DFT results

With SCAN, we obtain for NiAs-type chromium antimonide (FM ordering) a net magnetization of 1.51 μ_B/atom.
Calculations on lithium metaarsenite (space group P3m1, #156) with PBE+D3(BJ) (remark: without LO-TO splitting) yield a highest-frequency Γ mode without LO–TO splitting of 700 cm-1.
With GGA-PBE, we obtain for Co2SSb2O (space group Pm, #6) (+1.5% biaxial strain in (010), no Poisson relaxation) an average nearest-neighbor distance ⟨dNN⟩ of 2.236 Å, a shortest S–neighbor distance in the first coordination shell of 2.241 Å and a distance from sulfur to the furthest atom in its first coordination sphere of 2.509 Å.
With GGA-PBEsol, we obtain for CoPt2NiAl4 (space group I4mm, #107) a net magnetization of 0.07 μ_B/atom.
Calculations on TiSiC2 (space group P6_3mc, #186) with GGA-PBE yield an E_form of -0.13 eV/atom.
With revPBE, we obtain for rock-salt lanthanum arsenide (space group Fm-3m, #225) (remark: doubtful) a N(E) within ~0.2 eV of EF of 0.084 states/eV per atom.
With HSE06 hybrid DFT, we obtain for a sheet of Au2Te2Se (remark: doubtful: this k-mesh is coarse for a metal) a work function φ of 5.00 eV.
With GGA-PBEsol, we obtain for Nb2HfCN2 (space group I4/mmm, #139) a N(E) within ~0.2 eV of EF of 0.421 states/eV per atom, an unscreened plasma energy averaged over polarisation directions of 8.387 eV, an ab-plane unscreened plasma frequency of 8.507 eV, a free-carrier plasma energy in the c direction of 8.143 eV, an orientationally averaged ρλ figure of merit of 6.065 10⁻¹⁶ Ω m² and a resistivity–mean free path product in the basal plane of 6.016 10⁻¹⁶ Ω m².
With PBE+D3(BJ), we obtain for ordered W0.75Mo0.25Se2 (space group Cmcm, #63) a total-energy difference E − E(ordered Pmm2) of -0.445 meV/atom.
Calculations on SnTiO2Se (space group Pmm2, #25) with revPBE (remark: doubtful: it relaxed to a cell whose proportions differ from the given one's by over 8%) yield an atomic volume of 19.9 Å3/atom.
With GGA-PBEsol, we obtain for RhAl (space group P63/mmc) a calculated band gap of 0.00 eV.
Calculations on α-GeSe (space group Pnma) with rev-vdW-DF2 yield a D_calc of 5.336 g/cc, an average nearest-neighbor distance ⟨dNN⟩ of 2.584 Å, a unit cell dimension a of 11.07 Å, a b-axis length of 3.897 Å, a c-axis length of 4.373 Å and a minimum nearest-neighbour distance for Ge of 2.584 Å. As measured, it has a density of 5.52 g/cm³ (orthorhombic) and a = 10.818, b = 3.833, c = 4.388 Å (powder XRD, on the paper's own axes).
With GGA-PBEsol, we obtain for copper iron selenide (space group R-3m, #166) (initial structure: R-3m) an E_form of -0.06 eV/atom.
With r2SCAN meta-GGA, we obtain for InGaAl2O6 (space group Cm) (-3% biaxial strain in the (010) plane, other dimensions held) a ΔE vs. the undeformed cell of 26.49 meV/atom and an average in-plane stress (σxx + σyy)/2 (tensile > 0) of -13.76 GPa.
With r2SCAN+rVV10, we obtain for CdI2-type vanadium dichloride (remark: not the ground state) a net magnetization of 1.00 μ_B/atom.
Calculations on CoNiAl2 (space group P4/mmm) with GGA-PBE yield an atomic volume of 11.9 Å3/atom.
Calculations on PdNi3GeSi3 (space group Pm, #6) with r2SCAN meta-GGA yield a N(E) within ~0.2 eV of EF of 0.286 states/eV per atom.
Calculations on ordered Mg0.5Cd0.5Te (space group P3m1, #156) with PET-OMat-S (machine-learned potential) (remark: without LO-TO splitting) yield a highest-frequency Γ mode without LO–TO splitting of 237 cm-1.
With PET-MAD-S 1.6 (machine-learned potential), we obtain for a sheet of ZnCl2 (+2% biaxial strain in its plane) a ΔE vs. the undeformed cell of 5.646 meV/atom and an avg. in-plane σ2D (tension > 0) of 1.188 N/m.
Calculations on ordered In0.75Ga0.25P0.5As0.5 (space group Cm, #8) (biaxially strained by +1.5% in the (001) plane) with GGA-PBEsol yield an atomic volume of 25.7 Å3/atom.
Calculations on ordered Hf0.5Ti0.5Si (space group Cmmm, #65) with DFT-LDA yield an E_form of -0.57 eV/atom.
Calculations on HfGeSiO6 (space group P2, #3) with SCAN yield an E_form of -2.77 eV/atom.
Calculations on ordered In0.5Ga0.5Se (space group R3m, #160) (biaxially strained by -1.6% in the (0001) plane) with PBEsol+D3(BJ) yield a calculated band gap of 0.74 eV.
With GGA-PBE, we obtain for magnesium sulphide (space group P6_3mc, #186) (-1.5% [1-100] uniaxial strain) an atomic volume of 22.9 Å3/atom. Experimentally, unstrained MgS (Fm-3m) has a volume of 17.61 Å³/atom (diffraction).